## bismuth iron molybdenum oxide Bi14Fe12MoO42 (No. 5)
r²SCAN+rVV10 results
maximum local moment m_max: 3.80 Bohr magnetons
μ_0M_s: 0.00 T
energetic preference for ferromagnetism over the lowest-lying alternative ordering: -223 meV per magnetic atom

## RbSiB3 (R-3m)
r²SCAN results
net magnetic moment μ: 0.00 μB/atom

## lead manganese zirconium oxide PbMnZrO5 (No. 129)
r²SCAN+U+rVV10 results
V/N: 14.7 A^3/atom

## Fe32AsSe8S23 (0 0 1) (No. 8)
r²SCAN results
surface formation energy: 0.04 J/m^2

## triniobium aluminide (0 0 1) (No. 123)
r²SCAN results
surface formation energy: 2.08 J/m^2

## NdS2 (P21/c)
r²SCAN+rVV10 results
formation enthalpy: -2.07 eV per atom
experimental value: NdS2 (phase not stated): formation enthalpy -138.8 kcal/mol, or -2.006 eV/atom (298 K)

## gallium aluminum oxide GaAlO3 (No. 148)
derived from r²SCAN and from AFQMC on cohesion (with the RPA's size correction) results
E_coh/V (AFQMC): 0.629 eV/Å³

## titanium ruthenium silicide Ti2Ru2Si (No. 166)
r²SCAN results
V/N: 13.8 A^3/atom

## titanium carbide TiC6 (No. 166), (0001) surface
r²SCAN results
surface formation energy: 0.94 J/m^2

## Ti3MnFe4Co4AlSi3 (P4/mmm)
r²SCAN results
remark: the magnetic order is undecided
net magnetic moment μ: 0.38 μB/atom

## V2GeN (No. 194)
r²SCAN results
net magnetic moment μ: 0.00 μB/atom

## strontium cobalt selenide Sr2CoSe4 (No. 62)
r²SCAN results
formation enthalpy: -1.29 eV per atom

## KGd4H3Br8 (P-6m2)
HSE06 results
calculated VBM–CBM gap: 1.06 eV

## Mn2Al9 (C2/m), double counting: fixed, bands: r2scan, kelvin: 300
r²SCAN+DMFT at 300 K with a fixed double counting results
DMFT magnetic-ion character of the band-edge states (lesser of the two edge values, 0 if there is no gap or a broad band defines it): 0.00 %

## titanium chromium cobalt silicide Ti3CrCo4Si4 (No. 189)
r²SCAN results
density: 5.98 g/cc
energy above the lowest-energy combination of other phases: 42 meV per atom
cohesive energy per atom: 5.22 eV per atom
N(E_F): 0.54 per eV per atom

## intermetallic BaTa2Zn6 (No. 187), spin polarization neglected
r²SCAN results
density: 8.23 g/cc
cohesive energy per atom: 3.04 eV per atom
N(E_F): 0.541 per eV per atom

## mercury tin sulfide HgSnS (No. 11), (1 0 -2) surface
r²SCAN+rVV10 results
surface formation energy: 0.28 J/m^2

## titanium silicide Ti8Si (No. 15)
r²SCAN results
V/N: 16.5 A^3/atom

## B-Ta2O5 (C2/c), reaction: anode_Li
the RPA on a reaction (on r²SCAN's orbitals) results
RPA-calculated mean Li half-cell voltage on discharge to 0.05 V: 0.97 V

## chromium indium carbide Cr2InC (No. 194)
r²SCAN results
energy above the lowest-energy combination of other phases: -11 meV per atom

## molybdenum cobalt boride MoCoB (No. 62)
r²SCAN results
density: 9.11 g/cc
energy above the lowest-energy combination of other phases: 5 meV per atom
cohesive energy per atom: 5.90 eV per atom
N(E_F): 0.26 per eV per atom

## Ag3As2 (Pbcm)
r²SCAN+rVV10 results
density: 8.16 g/cc
energy above the lowest-energy combination of other phases: 24 meV per atom
cohesive energy per atom: 3.10 eV per atom
N(E_F): 0.18 per eV per atom

## scandium nickel silicide ScNi4Si3 (No. 36)
r²SCAN results
net magnetic moment μ: 0.00 μB/atom

## titanium gallium carbide Ti3GaC (No. 63)
r²SCAN results
density: 5.33 g/cc
energy above the lowest-energy combination of other phases: -41 meV per atom
cohesive energy per atom: 5.66 eV per atom
N(E_F): 0.63 per eV per atom

## manganese ruthenium iridium silicide MnRuIrSi (No. 216)
r²SCAN results
energy above the lowest-energy combination of other phases: 10 meV per atom

## fluorite cadmium fluoride
a learned potential, harmonic, on a structure that the potential relaxed and DFT didn't results
lowest zone-center optical phonon frequency (MLIP, imaginary shown as negative): 226 cm^-1
highest Γ-point phonon frequency without LO-TO splitting (machine-learning potential): 324 cm^-1
lowest vibrational wavenumber among modes that double the unit cell (machine-learned force field, negative when imaginary): 86 cm^-1
frequency of the most unstable phonon mode with a machine-learned interatomic potential (negative, or 0 if all modes are stable): 0 cm^-1
maximum phonon frequency (machine-learning potential): 426 cm^-1
mean phonon frequency ⟨ω⟩ (MLIP): 231 cm^-1
experimental value: highest zone-centre phonon 315 cm⁻¹ (300 K, Raman scattering)

## In2TeSe4 (No. 87)
r²SCAN+rVV10 results
density: 5.61 g/cc
cohesive energy per atom: 3.15 eV per atom

## intermetallic La3Ni4 (0 1 0) (No. 63), spin polarization neglected
r²SCAN results
surface formation energy: 0.89 J/m^2

## cesium tungsten nitride CsWN2 (No. 227)
r²SCAN results
formation enthalpy: -0.60 eV per atom

## iron cobalt nickel boride Fe2CoNi3B3 (No. 69)
r²SCAN results
remark: the magnetic order is undecided
maximum local moment m_max: 2.40 Bohr magnetons
μ_0M_s: 0.95 T
absolute value of the spin polarization at E_F: 39 %
energetic preference for ferromagnetism over the lowest-lying alternative ordering: 3 meV per magnetic atom

## platinum chromium titanium oxide Pt2CrTiO6 (No. 10)
r²SCAN+U results
remark: the magnetic order is undecided
maximum local moment m_max: 2.45 Bohr magnetons
μ_0M_s: 0.00 T
absolute value of the spin polarization at E_F: 0.00 %
energetic preference for ferromagnetism over the lowest-lying alternative ordering: -1 meV per magnetic atom

## Fe3AsO6 (No. 146)
r²SCAN+U results
density: 4.15 g/cc